{"formula": "B2 MgAg", "sg": "Pm-3m, cubic", "xc": "PBEsol", "near-Fermi-level density of states (DOS, window half-width ≈ 0.2 eV) [states/eV per atom]": 0.275, "mean Fermi velocity ⟨vF⟩ [10⁵ m/s]": 13.25, "ħω_p (directional average) [eV]": 8.523, "bulk resistivity × MFP, directional mean [10⁻¹⁶ Ω m²]": 9.055}
{"formula": "NiMo", "sg": "Pm-3m, cubic", "case": "in the WMo lattice", "xc": "PBE", "near-Fermi-level density of states (DOS, window half-width ≈ 0.2 eV) [states/eV per atom]": 2.017, "largest local spin magnetic moment μ_spin [Bohr magnetons]": 0.000, "ħω_p (directional average) [eV]": 5.515, "bulk resistivity × MFP, directional mean [10⁻¹⁶ Ω m²]": 5.614}
{"formula": "K", "sg": "Im-3m", "xc": "WC", "near-Fermi-level density of states (DOS, window half-width ≈ 0.2 eV) [states/eV per atom]": 0.740, "mean Fermi velocity ⟨vF⟩ [10⁵ m/s]": 8.278}
{"formula": "NaIn", "sg": "Fd-3m", "xc": "PBE", "near-Fermi-level density of states (DOS, window half-width ≈ 0.2 eV) [states/eV per atom]": 0.255, "mean Fermi velocity ⟨vF⟩ [10⁵ m/s]": 7.460}
{"formula": "thallium metal", "sg": "P6_3/mmc, hexagonal", "xc": "optB88-vdW", "near-Fermi-level density of states (DOS, window half-width ≈ 0.2 eV) [states/eV per atom]": 0.451, "mean Fermi velocity ⟨vF⟩ [10⁵ m/s]": 10.36}
{"formula": "Ba3Al2Si2", "sg": "Immm, orthorhombic", "xc": "PBEsol", "near-Fermi-level density of states (DOS, window half-width ≈ 0.2 eV) [states/eV per atom]": 0.565}
{"formula": "TaMo", "sg": "Cmmm, orthorhombic", "case": "in the WMo lattice", "xc": "PBEsol", "near-Fermi-level density of states (DOS, window half-width ≈ 0.2 eV) [states/eV per atom]": 0.586, "mean Fermi velocity ⟨vF⟩ [10⁵ m/s]": 7.690, "ħω_p (directional average) [eV]": 8.452, "bulk resistivity × MFP, directional mean [10⁻¹⁶ Ω m²]": 6.274}
{"formula": "IrCu2", "sg": "I4/mmm, tetragonal", "xc": "LDA", "near-Fermi-level density of states (DOS, window half-width ≈ 0.2 eV) [states/eV per atom]": 0.879, "mean Fermi velocity ⟨vF⟩ [10⁵ m/s]": 3.798}
{"formula": "B2 ruthenium aluminide", "xc": "PW91", "near-Fermi-level density of states (DOS, window half-width ≈ 0.2 eV) [states/eV per atom]": 0.808, "mean Fermi velocity ⟨vF⟩ [10⁵ m/s]": 5.469, "Voigt–Reuss–Hill shear modulus [GPa]": 105.4, "Young's modulus (Voigt–Reuss–Hill average) [GPa]": 270.0, "stiffness matrix element C11 [GPa]": 318.4, "stiffness matrix element C12 [GPa]": 148.8, "experiment": "shear modulus = 106 GPa (polycrystal, experimental column of Table 8), Young's modulus = 267 GPa (B2)"}
{"formula": "D022 TaGa3", "xc": "vdW-DF", "near-Fermi-level density of states (DOS, window half-width ≈ 0.2 eV) [states/eV per atom]": 0.253}
{"formula": "B2 YZn", "sg": "Pm-3m, cubic", "case": "-1.5% uniaxial strain parallel to [001]", "xc": "r²SCAN", "near-Fermi-level density of states (DOS, window half-width ≈ 0.2 eV) [states/eV per atom]": 0.915, "mean Fermi velocity ⟨vF⟩ [10⁵ m/s]": 3.713, "ħω_p (directional average) [eV]": 4.514, "bare in-plane plasma frequency ωp,ab [eV]": 4.551, "Drude plasma frequency for light polarized along c [eV]": 4.439, "bulk resistivity × MFP, directional mean [10⁻¹⁶ Ω m²]": 11.01}
{"formula": "TaVN", "sg": "P3m1", "case": "on the lattice of TaVC", "xc": "LDA", "near-Fermi-level density of states (DOS, window half-width ≈ 0.2 eV) [states/eV per atom]": 0.477, "mean Fermi velocity ⟨vF⟩ [10⁵ m/s]": 4.673}
{"formula": "purple plague (AuAl2)", "sg": "Fm-3m, cubic", "xc": "PBE", "near-Fermi-level density of states (DOS, window half-width ≈ 0.2 eV) [states/eV per atom]": 0.305, "mean Fermi velocity ⟨vF⟩ [10⁵ m/s]": 10.94}
{"formula": "Mo3Ge", "sg": "Pm-3n, cubic", "case": "in the V3Ge lattice", "xc": "PBE", "remark": "doubtful", "near-Fermi-level density of states (DOS, window half-width ≈ 0.2 eV) [states/eV per atom]": 0.380}
{"formula": "L10 NiCu", "xc": "vdW-DF-cx", "remark": "doubtful", "near-Fermi-level density of states (DOS, window half-width ≈ 0.2 eV) [states/eV per atom]": 1.133}
{"formula": "BaRu2P2", "sg": "I4/mmm, tetragonal", "xc": "PBEsol", "near-Fermi-level density of states (DOS, window half-width ≈ 0.2 eV) [states/eV per atom]": 0.323, "ħω_p (directional average) [eV]": 3.382, "bare in-plane plasma frequency ωp,ab [eV]": 3.600, "Drude plasma frequency for light polarized along c [eV]": 2.899, "bulk resistivity × MFP, directional mean [10⁻¹⁶ Ω m²]": 22.89, "basal-plane ρλ [10⁻¹⁶ Ω m²]": 20.92}
{"formula": "VTaC2", "sg": "P-6m2, hexagonal", "xc": "PBEsol", "near-Fermi-level density of states (DOS, window half-width ≈ 0.2 eV) [states/eV per atom]": 0.549, "mean Fermi velocity ⟨vF⟩ [10⁵ m/s]": 4.608, "ħω_p (directional average) [eV]": 5.469, "bare in-plane plasma frequency ωp,ab [eV]": 4.688, "Drude plasma frequency for light polarized along c [eV]": 6.767, "bulk resistivity × MFP, directional mean [10⁻¹⁶ Ω m²]": 8.470}
{"formula": "NiAs-type scandium monotelluride", "case": "+2.4% strain along the [0001] axis, no transverse cell relaxation", "xc": "r²SCAN", "near-Fermi-level density of states (DOS, window half-width ≈ 0.2 eV) [states/eV per atom]": 0.736, "mean Fermi velocity ⟨vF⟩ [10⁵ m/s]": 3.536, "ħω_p (directional average) [eV]": 3.083, "bare in-plane plasma frequency ωp,ab [eV]": 2.672, "Drude plasma frequency for light polarized along c [eV]": 3.774, "bulk resistivity × MFP, directional mean [10⁻¹⁶ Ω m²]": 19.71}
{"formula": "indium", "sg": "I4/mmm, tetragonal", "case": "strained +1.5% in shear between [001] and [100]", "xc": "PBEsol", "near-Fermi-level density of states (DOS, window half-width ≈ 0.2 eV) [states/eV per atom]": 0.442, "mean Fermi velocity ⟨vF⟩ [10⁵ m/s]": 15.13, "strain energy [meV/atom]": 0.194, "shear stress τ [GPa]": 0.137}
{"formula": "TaMoCS", "sg": "P3m1, trigonal", "xc": "PBE", "near-Fermi-level density of states (DOS, window half-width ≈ 0.2 eV) [states/eV per atom]": 0.434, "mean Fermi velocity ⟨vF⟩ [10⁵ m/s]": 5.201}
{"formula": "NbSiC", "sg": "P4/nmm, tetragonal", "xc": "r²SCAN", "near-Fermi-level density of states (DOS, window half-width ≈ 0.2 eV) [states/eV per atom]": 0.444}
{"formula": "Mg2Cd", "sg": "Fm-3m, cubic", "xc": "PW91", "near-Fermi-level density of states (DOS, window half-width ≈ 0.2 eV) [states/eV per atom]": 0.490, "mean Fermi velocity ⟨vF⟩ [10⁵ m/s]": 9.387}
{"formula": "fluorite-type platinum dialuminide", "sg": "Fm-3m, cubic", "case": "external pressure of 4.5 GPa", "xc": "r²SCAN", "near-Fermi-level density of states (DOS, window half-width ≈ 0.2 eV) [states/eV per atom]": 0.368, "mean Fermi velocity ⟨vF⟩ [10⁵ m/s]": 10.46, "ħω_p (directional average) [eV]": 8.264, "bulk resistivity × MFP, directional mean [10⁻¹⁶ Ω m²]": 8.058}
{"formula": "potassium hexachlorotungstate(IV)", "sg": "Fm-3m, cubic", "xc": "r²SCAN", "near-Fermi-level density of states (DOS, window half-width ≈ 0.2 eV) [states/eV per atom]": 1.184}
{"formula": "BaSi2", "sg": "P-3m1", "case": "on the lattice of CaSi2", "xc": "r²SCAN", "near-Fermi-level density of states (DOS, window half-width ≈ 0.2 eV) [states/eV per atom]": 0.349, "mean Fermi velocity ⟨vF⟩ [10⁵ m/s]": 6.221, "ħω_p (directional average) [eV]": 4.563, "Drude plasma frequency for light polarized along c [eV]": 3.518, "bulk resistivity × MFP, directional mean [10⁻¹⁶ Ω m²]": 17.53, "basal-plane ρλ [10⁻¹⁶ Ω m²]": 15.17}
{"formula": "RuNi", "sg": "P-3m1, trigonal", "xc": "LDA (VWN)", "near-Fermi-level density of states (DOS, window half-width ≈ 0.2 eV) [states/eV per atom]": 1.432, "mean Fermi velocity ⟨vF⟩ [10⁵ m/s]": 2.784}
{"formula": "TaMo2N3", "sg": "P-62m", "xc": "PBEsol", "near-Fermi-level density of states (DOS, window half-width ≈ 0.2 eV) [states/eV per atom]": 0.527, "Voigt–Reuss–Hill shear modulus [GPa]": 193.9, "Young's modulus (Voigt–Reuss–Hill average) [GPa]": 495.2, "stiffness matrix element C11 [GPa]": 658.1, "stiffness matrix element C12 [GPa]": 190.1, "stiffness matrix element C13 [GPa]": 214.0}
{"formula": "Ti2AgAl", "sg": "P3m1", "xc": "PBEsol", "remark": "doubtful", "near-Fermi-level density of states (DOS, window half-width ≈ 0.2 eV) [states/eV per atom]": 0.542}
{"formula": "WMoC", "sg": "I-4m2, tetragonal", "xc": "r²SCAN", "near-Fermi-level density of states (DOS, window half-width ≈ 0.2 eV) [states/eV per atom]": 0.379, "ħω_p (directional average) [eV]": 4.721, "bare in-plane plasma frequency ωp,ab [eV]": 4.867, "Drude plasma frequency for light polarized along c [eV]": 4.414, "bulk resistivity × MFP, directional mean [10⁻¹⁶ Ω m²]": 12.03, "basal-plane ρλ [10⁻¹⁶ Ω m²]": 11.75}
{"formula": "LiRuIn2", "sg": "Fm-3m, cubic", "xc": "PBEsol", "near-Fermi-level density of states (DOS, window half-width ≈ 0.2 eV) [states/eV per atom]": 0.494, "mean Fermi velocity ⟨vF⟩ [10⁵ m/s]": 6.454, "Voigt–Reuss–Hill shear modulus [GPa]": 46.19, "Young's modulus (Voigt–Reuss–Hill average) [GPa]": 121.5, "stiffness matrix element C11 [GPa]": 137.6, "stiffness matrix element C12 [GPa]": 95.33}
{"formula": "D03 Cu3Al", "case": "external pressure of 20 GPa", "xc": "LDA (VWN)", "near-Fermi-level density of states (DOS, window half-width ≈ 0.2 eV) [states/eV per atom]": 0.251, "mean Fermi velocity ⟨vF⟩ [10⁵ m/s]": 12.04}
{"formula": "ordered MoGe0.5Si1.5", "sg": "P4mm, tetragonal", "xc": "PBEsol", "near-Fermi-level density of states (DOS, window half-width ≈ 0.2 eV) [states/eV per atom]": 0.101, "Voigt–Reuss–Hill shear modulus [GPa]": 177.1, "Young's modulus (Voigt–Reuss–Hill average) [GPa]": 414.1, "stiffness matrix element C11 [GPa]": 392.5, "stiffness matrix element C12 [GPa]": 121.8, "stiffness matrix element C13 [GPa]": 94.01}